{"compound": "Se", "space_group": "C2, no. 5", "experiment": "Se (phase not stated): bulk modulus = 9.1 GPa (298 K, isothermal)", "method": "PBE+D3(BJ)", "bulk modulus [GPa]": 28}
{"compound": "ε-InSe", "space_group": "P-6m2, no. 187", "system": "-2% biaxial strain in the (0001) plane", "experiment": "unstrained InSe (P-6m2): band gap = 1.31 eV (4 K, near-band-edge photoluminescence peak)", "method": "revPBE+D3(BJ)", "calculated widest gap near the Fermi level [eV]": 0.763, "calculated gap between filled and empty levels [eV]": 0.763}
{"compound": "pyrite-type AuSb2", "system": "point defect Si(Sb), 1 out of 16", "method": "GGA-PBEsol", "substitution energy [eV]": 0.45}
{"compound": "(010) NiPtGeSi surface", "space_group": "P21/m, no. 11", "system": "d_slab = 5.4 Å", "method": "GGA-PBE", "mean distance to the nearest neighbour [Å]": 2.326, "distance between the film's outermost nuclei [Å]": 3.713, "shortest distance between two atoms [Å]": 2.237}
{"compound": "chalcopyrite LiInSe2", "space_group": "I-42d", "system": "(110) surface, 8.4 Å film", "method": "DFT-LDA", "remark": "doubtful: it includes the strain energy of another functional's geometry", "surface energy [J/m²]": 0.51}
{"compound": "RuScSr2O6", "space_group": "R-3, no. 148", "experiment": "RuScSr2O6 (P21/c): ordered moment = 1.97 μB (for Ru, 3 K, neutron powder diffraction)", "method": "GGA-PBE", "largest spin moment on one atom [μB]": 1.928}
{"compound": "WTa", "space_group": "Cmm2, no. 35", "method": "DFT-LDA", "remark": "doubtful: it includes the strain energy of another functional's geometry", "energy of formation [eV per atom]": -0.06}
{"compound": "MoW2Ta", "space_group": "Cmm2, no. 35", "method": "EAM (force field)", "shear modulus (Hill average) [GPa]": 120.5, "Young's modulus (Hill average) [GPa]": 314.5, "Poisson's ratio (Hill average)": 0.304, "longitudinal speed of sound in a polycrystal [km/s]": 5.104, "transverse speed of sound in a polycrystal [km/s]": 2.706, "elastic Debye temperature [K]": 355.4}